compound; symmetry; system; measured; functional; remark; result
BaWO4; P21/c; -; BaWO4 (I41/a): formation enthalpy -407 kcal/mol (298 K); HSE06; -; E_form -2.64 eV per atom
ScMnCo2; Fm-3m; -; -; r2SCAN; -; cell volume per atom 13.2 A^3/atom
Cl1 N1 Zn2; Pna21, #33; -; band gap 3.21 eV; HSE06; -; calculated minimum direct band gap 3.61 eV
Ca1 Lu2 O4; P4122, #91; (001) face; -; r2SCAN; -; specific surface energy 1.17 J/m^2
As3 Hf2 In1 S9 Sc6; P-3m1, #164; -; -; r2SCAN; -; net magnetization 0.00 μB/atom
Mg1 Te4 Y2; R-3m, #166; -; -; r2SCAN+rVV10; -; K_0 30 GPa
Br1 P1 S1 Se1 Zn4; I-4, #82; -; -; r2SCAN; -; E_form -0.74 eV per atom
Cs1 Ga1 Hf2 Si9 Te2 Ti4; Imm2, #44; -; -; r2SCAN+rVV10; -; net magnetization 0.00 μB/atom
Bi2 Li4 Te1 Th1; R-3m, #166; -; -; r2SCAN+rVV10; -; E_form -0.88 eV per atom
Bi2 O1 Se2; P4/nmm, #129; -; -; HSE06; -; calculated minimum direct band gap 1.11 eV
Al6 P8 Si1 Zn1; P3m1, #156; -; -; r2SCAN; -; E_form -0.62 eV per atom
Ba2 In2 Pd3 Pt1 Tl2; Pm, #6; (11-2) face; -; r2SCAN; -; specific surface energy 0.68 J/m^2
KAc2AsTe2; P-3m1; -; -; HSE06; -; calculated energy band gap 1.49 eV
In7GaS8; Pm; (10-1) surface; -; r2SCAN+rVV10; perhaps lowered by a distortion; specific surface energy 0.64 J/m^2
Ba24 O32 Pa1 Tc1 Zr2; P4/mmm, #123; -; -; r2SCAN; the magnetic order is undecided; net magnetization 0.07 μB/atom
Mn3CoSi4; R3; (11-20) surface; -; r2SCAN; -; specific surface energy 1.75 J/m^2
Ba2 Cs1 O6 Tc1; P21/c, #14; -; -; r2SCAN; -; "shear modulus μ 25 GPa; Young's modulus (Y) 66 GPa"
C2 Hf7 K1 N8 Ta1; Pm, #6; -; -; r2SCAN; -; E_form -1.57 eV per atom
aluminum monotelluride; C2/m, #12; -; -; r2SCAN+rVV10; -; cell volume per atom 31.5 A^3/atom
Bi1 Ga1 O6 Te1; P312, #149; (2-1-12) face; -; r2SCAN; -; specific surface energy 0.99 J/m^2
As2 Fe1 Ga1 O8; I-4, #82; -; -; r2SCAN+U; -; E_form -1.61 eV per atom
Au1 Hf1 In1; F-43m, #216; neutral V_In, In-rich limit; -; LDA; -; formation energy 4.04 eV
Hf2 O5 Zn1; Cmcm, #63; -; -; HSE06; -; net magnetization 0.00 μB/atom
As3 B1 Ga2; P42/mnm, #136; -; -; r2SCAN; -; "density 5.09 g/cm^3; decomposition energy (negative if stable) 169 meV atom⁻¹; crystal binding energy relative to isolated atoms 3.59 eV per atom"
PdInSb; F-43m; -; -; r2SCAN; -; cell volume per atom 22.6 A^3/atom
CsAg3Se2; C2/m; -; -; HSE06 with spin-orbit coupling; -; "minimum direct gap minus fundamental gap from HSE06 with spin-orbit coupling 0.00 eV; spin–orbit lowering of the HSE06 gap E_g 0.04 eV"
Bi1 I1 Mg2; P3m1, #156; -; -; r2SCAN+rVV10; -; net magnetization 0.00 μB/atom
In9 Ni13; P-3m1, #164; -; -; r2SCAN; -; net magnetization 0.00 μB/atom
Mg1 Se2 Te1 Zn2; I-4m2, #119; -; -; r2SCAN+rVV10; -; cell volume per atom 25.5 A^3/atom
Al1 Ca1 O6 Ti1 Y1; Pc, #7; -; -; HSE06; -; "calculated minimum direct band gap 5.01 eV; calculated band gap with SOC 4.99 eV"
scheelite thorium germanate; -; -; ThGeO4 (I41/amd): volume 14.24 Å³/atom (diffraction); r2SCAN; -; cell volume per atom 12.8 A^3/atom
SrMgGe; Pnma; -; -; r2SCANh; -; net magnetization 0.00 μB/atom